| crystal | symmetry | case | experimental value | theory | remark | result |
|---|---|---|---|---|---|---|
| WMoS4 | P-6m2 | Te substituting for S (next to 3 Mo), 1 in 16 | undoped WMoS4 (alloy, P63/mmc): band gap 1.4 eV (photoluminescence at ambient conditions) | r²SCAN+D3(BJ) | - | computed widest band gap in the vicinity of the Fermi level 0.966 eV; computed HOMO-LUMO energy gap ΔEHL 0.966 eV |
| HfCoSi3 | Cmmm | (010) surface, 10.2 Å film | - | r2SCAN | - | E_surf 2.25 J/m^2 |
| CdSn4Te5 | I4 | (100) surface, 9.8 Å film | - | HSE06 | - | ionization energy 4.28 eV |
| V2O5 | #43 | neutral oxygen monovacancy (v_O) (site 2 of 3), supercell size: 28 atoms | undoped V2O5 (Pmmn): optical gap 2.31 eV (powder, diffuse reflectance) | SCAN+rVV10 | - | computed widest band gap in the vicinity of the Fermi level 1.846 eV; computed HOMO-LUMO energy gap ΔEHL 1.228 eV |
| CrTiSiN | #160 | (11-20) slab, t_film = 5.8 Å | - | r2SCAN | - | work function Φ 3.55 eV |
| CaThBr6 | #51 | nanosheet, 1-layer | - | r²SCAN+D3(BJ) | - | lattice parameter a 4.201 Å; unit cell dimension b 9.103 Å |
| ramsdellite-type TiO2 | - | - | TiO2 (phase not stated): refractive index 2.584 (single crystal) | mBJ | - | strong-absorption edge at α = 10 × 10⁴ cm⁻¹ 3.923 eV; reflectance R at λ = 589 nm 16.83 %; real part of the complex refractive index at 589 nm 2.391; 589 nm extinction coefficient 0.000; real part of the complex refractive index at 193 nm 2.312; 193 nm extinction coefficient 1.480 |
| Al4Sb3P | #215 | substitutional silicon impurity at the antimony site (Si_Sb), Si doping level: 16.7% | - | r2SCAN | - | lattice parameter a 5.938 Å; doped-site bond distance d_avg, averaged over the 4 nearest neighbours 2.468 Å; ΔV_atom/V_atom -2.959 % |
| Co2Pt2Ni3 | #160 | substitutional copper impurity at the nickel site (Cu_Ni) (site 2 of 3), Cu doping level: 8.33% | - | r2SCAN | - | density of states within about 0.4 eV of the Fermi energy 0.956 states/eV per atom; degree of spin polarisation around EF -69.70 %; largest local spin magnetic moment μ_spin 2.009 Bohr magnetons |
| Ga8TeSe5S2 | #156 | neutral gallium monovacancy (V_Ga) (site 5 of 8), vs. pure elements, 48 atoms/cell | - | rVV10 | - | ΔEf 2.17 eV |
| Nb2WTiC4 | R3m | - | - | r²SCAN+D3(BJ) | - | density of states within about 0.2 eV of the Fermi energy 0.339 states/eV per atom |
| Y3Mn2Ge7 | #65 | - | - | r2SCAN | - | ΔHf -0.45 eV atom⁻¹ |
| Mg3ZnIn4As4Se4 | #160 | - | - | SOGGA | - | mixing energy relative to ZnInAsSe and MgInAsSe in the R3m structure 2.127 meV atom⁻¹ |
| Sr2Sc2O5 | #12 | (010) slab, t_film = 4.1 Å | - | HSE06 | - | ionization energy 5.20 eV |
| BaPbHgO2Br2 | #8 | - | - | HSE06 | - | computed direct band gap 3.904 eV |
| Pb2FeBiO6 | C2/m | (010) surface, 5.7 Å film | - | LDA | not the ground state | ionization energy 5.23 eV |
| Cu4Sn3Bi | #25 | substitutional lead impurity at the bismuth site (Pb_Bi), on 1 of 4 sublattice sites | - | MACE-MPA-0 (machine-learned potential) | - | substitutional energy 0.13 eV |
| Mg14MnBi | P-6m2 | Cd substituting for Mg (next to 2 Bi and 10 Mg), 1 in 42 | - | r2SCAN | - | density of states within about 0.4 eV of the Fermi energy 0.427 states/eV per atom; degree of spin polarisation around EF -18.58 %; net spin magnetic moment per cell 12.21 Bohr magnetons; largest local spin magnetic moment μ_spin 4.384 Bohr magnetons |
| MnSnF6 | #2 | - | - | r²SCAN+rVV10 | doubtful: it relaxed to a cell whose proportions differ from the given one's by over 8% | largest local spin magnetic moment μ_spin 4.420 Bohr magnetons |
| Pb6Te3SeS2 | #47 | - | - | PET-OMat-S (machine-learned potential) | doubtful: the cell and its end members may not have kept one structure | mixing energy relative to Pb2TeSe and Pb2TeS in the Pmmm structure 6.409 meV atom⁻¹ |
| TaMoSe4 | - | neutral antisite molybdenum on the tantalum sublattice (Mo_Ta) in a sheet, vs. pure elements, 36 atoms/cell | - | r2SCAN | - | ΔEf 0.49 eV |
| TiIr8 | #139 | (110) slab, t_film = 23.0 Å | - | r2SCAN | - | work function Φ 5.25 eV |
| RuPt2 | #139 | neutral hydrogen interstitial (H_i), supercell size: 27 atoms | - | PBEsol+DMFT | - | maximum dynamically screened moment of a d shell in the paramagnetic state 0.307 Bohr magnetons; maximum equal-time d-shell moment 1.619 Bohr magnetons |
| Ca2ScO3 | - | (001) film, about 10 Å thick ({110} on the underlying cubic axes), with Sr for the outermost Ca | - | HSE06 | - | density of states within about 0.2 eV of the Fermi energy 0.186 states/eV per atom |